BaLaTi2O5N (P1, No. 1) | r2SCAN | volume: 12.6 Å³/atom
Mn3ScO6 (P-1) | r2SCAN | volume: 10.8 Å³/atom
ordered GaSb0.5P0.5 (I-42d, No. 122) | HSE06 | volume: 24.2 Å³/atom
Li6MgU2O7N2 (C2/m, No. 12) | r2SCAN | volume: 10.2 Å³/atom
Ca6Ti3Ta5N14 (P2/m, No. 10) | r2SCAN | volume: 11.6 Å³/atom
HgB4N4 (P-6m2, No. 187) | r2SCAN | volume: 11.5 Å³/atom
AuInSiTe4 (I-4) | r2SCAN | volume: 32.0 Å³/atom
Ba2TiO4 (Fmm2, No. 42) | r2SCAN | volume: 15.4 Å³/atom; vs measured: Ba2TiO4 (P21/c): volume = 17.61 Å³/atom (diffraction)